Simulation summary

* Ag2Cu2Al (space group I4mm), biaxial ε∥ = -1.6%, (001) plane: SevenNet-0 (machine-learned potential) volume 14.9 Å³ per atom
* WHfC2 (space group R-3m): PET-OMat-S (machine-learned potential) volume 11.4 Å³ per atom
* SrPd2Ge2 (space group I4/mmm): DFT-PBEsol volume 19.4 Å³ per atom
* NaSnP (space group P63mc), +2% biaxial strain in the (10-10) plane: AM05 volume 26.3 Å³ per atom
* Sc2AlN3 (space group Immm), -3% biaxial strain in the (001) plane: DFT-r2SCAN volume 10.0 Å³ per atom
* AgNO3 (space group R-3c): PET-OMAD-S (machine-learned potential) volume 12.8 Å³ per atom; vs expt.: AgNO3 (Pbca): volume 12.97 Å³/atom (diffraction)
* Al4Te2SeS (space group P3m1), biaxial ε∥ = -0.8%, (0001) plane: PET-OMat-S+D3(BJ) (machine-learned potential) volume 26.2 Å³ per atom
* hexagonal Ni2In (space group P63/mmc), at 4 GPa: DFT-PBE volume 13.8 Å³ per atom; vs expt.: Ni2In (P63/mmc) at ambient pressure: volume 12.97 Å³/atom (diffraction)
* hematite (iron(III) oxide), (10-10)-layered antiferromagnetic order: vdW-DF-cx volume 9.8 Å³ per atom; vs expt.: Fe2O3 (R-3c): volume 10.04 Å³/atom (diffraction)
* K3ZnH5 (space group I4/mcm), biaxial ε∥ = +1.5%, (001) plane: DFT-PBEsol volume 16.8 Å³ per atom; vs expt.: unstrained K3ZnH5 (I4/mcm): volume 17.83 Å³/atom (diffraction)
* ordered PtGe0.5Si0.5 (space group P21): DFT (LDA) volume 15.3 Å³ per atom
* Ba2TiSnO6 (space group Fm-3m), biaxial ε∥ = -1.2%, (001) plane: PET-OMat-S (machine-learned potential) volume 13.7 Å³ per atom
* BaSrCd4Si4 (space group Cm), biaxial ε∥ = +2%, (001) plane: DFT-PBEsol volume 23.3 Å³ per atom
* PbSi7 (space group I-42m): r2SCAN+rVV10 volume 22.0 Å³ per atom
* BiScAl2O6 (space group I-42m), at 2 GPa: DFT-PBEsol volume 10.0 Å³ per atom
* NbW2MoS8 (space group P3m1), 4 GPa: rev-vdW-DF2 volume 17.1 Å³ per atom
* CsAu3Se2 (space group P-3m1), biaxial ε∥ = -1.5%, (10-10) plane: DFT-r2SCAN volume 31.1 Å³ per atom; vs expt.: unstrained CsAu3Se2 (P-3m1): volume 29.64 Å³/atom (diffraction)
* B2 IrAl (space group Pm-3m), 6 GPa: DFT (LDA) volume 12.8 Å³ per atom
* ordered InP0.2As0.8 (space group Cm), biaxial ε∥ = -1.5%, (001) plane: PET-OMat-S (machine-learned potential) volume 28.5 Å³ per atom
* BeTiCTe (space group I212121): PET-MAD-S 1.6 (machine-learned potential) (remark: doubtful: it relaxed to a cell whose proportions differ from the given one's by over 8%) volume 17.6 Å³ per atom
* In6N5P (space group P3m1): GFN1-xTB (tight binding) volume 18.8 Å³ per atom
* Ge2Sn (space group P3m1): PET-MAD-S 1.6 (machine-learned potential) volume 27.1 Å³ per atom
* B2 TiRh (space group Pm-3m): DFT-PBE volume 15.0 Å³ per atom; vs expt.: TiRh (P4/mmm): volume 14.95 Å³/atom (diffraction)
* LiNbS3 (space group R3c), biaxial ε∥ = -1.5%, (0001) plane: DFT-PBE volume 19.3 Å³ per atom